Simulation summary

formula & space group & system & theory & remark & theoretical energy band gap [eV] & observed \\
\hline
C1 Hf3 N3 Ti1 & Pm-3m, cubic & - & OFR2 & - & 0.00 & - \\
Cd5 Mg1 Se6 & C222, orthorhombic & - & PBEsol & - & 0.81 & - \\
Hf2CS MAX phase & - & - & r2SCAN & - & 0.00 & - \\
Ga2TeS & R3m & at 4 GPa & MN12-SX & - & 1.27 & - \\
Fe3Cd & Cmmm & - & rev-vdW-DF2 & - & 0.00 & - \\
As4 Ba3 In2 & C2/c, monoclinic & - & HLE17 & - & 1.22 & - \\
Al2O3 & R3m & +3% biaxial strain in the (0001) plane & HSE06 & - & 5.47 & unstrained Al2O3 (phase not stated): band gap 8.7 eV (approximate value) \\
Ir1 Rh2 Ti3 & P4/mmm, tetragonal & - & r2SCAN & - & 0.00 & - \\
AgInTe2 & P-4m2 & - & evGW@r²SCAN & - & 0.52 & AgInTe2 (chalcopyrite, I-42d): band gap 0.97 eV (300 K) \\
Hg3 S5 Se1 Zn3 & P3m1, trigonal & on the lattice of Cd3Zn3S5Se & PBE0 & - & 2.07 & - \\
MgLu2SnO6 & R-3 & - & OFR2 & - & 3.77 & - \\
Ba1 O6 S2 & R3, rhombohedral & - & HSE06+D3(BJ) & - & 6.90 & - \\
Hg1 Mg2 Se5 Zn2 & R3m, rhombohedral & +3% uniaxial strain along [11-20] & HSE06 & - & 1.39 & - \\
Pd3Cd & R-3m & - & HSE06 & - & 0.00 & - \\
HgBr2 & P3m1 & on the lattice of CdBr2 & DD-RSH-CAM & - & 3.51 & unstrained HgBr2 (Cmc21): band gap 3.3 eV \\
Ba1 Cu2 Li1 & R3m, rhombohedral & - & HSE06 & - & 0.00 & - \\
niobia & C2/m, monoclinic & +0.8% uniaxial strain along [100] & PBEsol & - & 2.62 & unstrained Nb2O5 (phase not stated): band gap 3.4 eV (approximate) \\
Mo1 Pt2 Zr3 & P4/mmm, tetragonal & - & PBEsol & - & 0.00 & - \\
TaSe2H & R3m & on the lattice of TaS2H & DSH & - & 2.02 & - \\
Ag1 Ca1 Sb1 & P63mc, hexagonal & - & LDA & - & 0.00 & - \\
LaAu3Ge & Cm & - & BEEF-vdW & doubtful: it relaxed to a cell whose proportions differ from the given one's by over 8% & 0.00 & - \\
Cu1 Hf2 Ru1 & Fm-3m, cubic & -0.8% uniaxial strain along [110] & MS-PBEl & - & 0.00 & - \\
Cu1 Ni2 Sc3 & P4/mmm, tetragonal & - & r2SCAN & - & 0.00 & - \\
Ca2NH & R3m & - & SOGGA & - & 1.88 & - \\
Hg1 S1 Te1 Zn1 & Pmm2, orthorhombic & - & r²SCAN+SOC & - & 0.00 & - \\
Br2 I1 Sc1 & C2/m, monoclinic & - & LDA & - & 2.39 & - \\
LaInO & P4/nmm & - & LDA & - & 0.00 & - \\
Ba1 Se2 Te1 & P4mm, tetragonal & -2% biaxial strain in the (001) plane & HSE03 & - & 0.00 & - \\
La2 Li1 Na1 S2 Se4 Sr2 & Amm2, orthorhombic & - & B1WC & - & 2.69 & - \\
Fe1 Nb2 V3 & R-3m, rhombohedral & +1.5% biaxial strain in the (0001) plane & HSE06 & - & 0.00 & - \\
β-gallium(III) nitride & - & +3% uniaxial strain along [111], other dimensions held & DD-PBE0 & - & 2.66 & unstrained GaN (zincblende, F-43m): band gap 3.3 eV (0 K) \\
MgPbF6 & R-3 & - & DD-RSH-CAM & - & 9.33 & - \\